| compound | space group | system | theory | remark | calculated bandgap [eV] | measured |
|---|---|---|---|---|---|---|
| CsInOS | Pmm2, no. 25 | under 1.5 GPa pressure | PW91 | - | 0.35 | - |
| HfO₆Pb₂Ti | Pmm2, no. 25 | (001) in-plane biaxial strain of -3% | r²SCAN0 | - | 4.45 | - |
| tetragonal S₂Si | - | - | HSE06+D3(BJ) | - | 4.35 | - |
| MgZnTe2 | P-4m2 | - | B3LYP | - | 2.86 | - |
| Al₂GaN₄Sc | Pm, no. 6 | - | DFT-LDA | - | 3.26 | - |
| InAlN2 | P3m1 | +3% uniaxial strain along [0001], other dimensions held | GW (G₀W₀@PBE) | - | 1.04 | Al0.5In0.5N (alloy, wurtzite, P63mc): optical gap 2.56 eV (film, sputtered on sapphire, degenerate n-type 10^20-10^21 cm-3, Burstein-Moss shifted) |
| InTe | R3m, no. 160 | - | HSE06@PBE | - | 0.67 | InTe (I4/mcm): band gap 0.22 eV (polycrystal, optical absorption) |
| Ba₂O₆PbTi | Fm3̄m, no. 225 | - | HSE | - | 2.97 | - |
| Lu₂S₄Zn | - | 2D sheet | GGA-PBE | doubtful: the smearing may have much effect on the result | 0.18 | - |
| Cl₄InLi | - | 2D sheet | HSE | - | 4.89 | - |
| MnFePt6 | P4/mmm | - | GGA-PBEsol | - | 0.00 | - |
| AlO₄V | I4₁/a, no. 88 | - | B3LYP | - | 3.59 | - |
| Hf₂S₂Se₄Zr | - | 2D sheet, uniaxial strain of +1.5% in the sheet plane, transverse to the shortest primitive vector | HSE06@PBE | - | 1.69 | - |
| Co₂Ru₃ | P3̄m1, no. 164 | - | GGA-PBEsol | - | 0.00 | - |
| dolomite-type B₂MgO₆Sn | - | - | HSEsol | - | 5.30 | - |
| Co₂RuSi₄Zr | Pm, no. 6 | under 8 GPa pressure | GGA-PBE | - | 0.00 | - |
| Al₃O₆Sc | Pm, no. 6 | - | GW (G₀W₀@PBE) | - | 5.71 | - |
| ordered Hf₀.₂₅Zr₀.₇₅S₂ | P1, no. 1 | under uniaxial strain of -2.4% in the [100] direction, other dimensions fixed | HSE06@PBE | - | 1.53 | - |
| As₃Ga₇P₄ | R3, no. 146 | (0001) in-plane biaxial strain of -0.5% | DFT-LDA | - | 1.16 | - |
| SiTaTi | F4̄3m, no. 216 | - | MS2 | - | 0.00 | - |
| GeSi₂ | Cm, no. 8 | [100] axis strained uniaxially by -1% | GGA-PBE | - | 0.49 | - |
| CCrP | R3̄m, no. 166 | - | vdW-DF-cx | - | 0.00 | - |
| ordered Hf₀.₂₅Zr₀.₇₅O₂ | Pmmm, no. 47 | - | GGA-PBEsol | - | 3.28 | - |
| zinc-blende GaP | F-43m | - | HSE | - | 2.37 | band gap 2.34 eV (zinc blende, 10 K) |
| Zn3CTe | P3m1 | - | GGA-PBEsol | - | 0.00 | - |
| FeSi-type CoGe | - | under 5 GPa pressure | DFT-LDA | - | 0.00 | CoGe (P213) at ambient pressure: band gap 0 eV (metallic, no gap) |
| Sc2InAlN4 | I-4m2 | +1.6% biaxial strain in the (100) plane | PBE0 | - | 3.31 | - |
| pyrite-type MgTe₂ | - | - | WC | - | 0.99 | - |
| AgGaSSe | Cc, no. 9 | - | PBEsol0 | - | 2.34 | AgGaSSe (alloy, I-42d): band gap 2.33 eV (nanostructure, UV-vis absorption edge extrapolation) |
| Ge3TiO8 | C2/m | - | GGA-PBEsol | - | 1.67 | - |
| wurtzite AlP | P63mc | - | GW (G₀W₀@PBE) | - | 2.81 | AlP (zincblende, F-43m): band gap 2.43 eV (300 K, indirect) |
| CdCl2 | R-3m | +1.5% biaxial strain in the (0001) plane | HSE06@PBE | - | 4.60 | unstrained CdCl2 (R-3m): band gap 6.4 eV (single crystal, near-normal-incidence reflectance) |